{"compound": "2H-WSe2", "space_group": "P6_3/mmc, hexagonal", "method": "PBE+D3(BJ)", "cell volume per atom [Å3/atom]": 19.9, "measured": "volume = 20.26 Å³/atom (diffraction)"}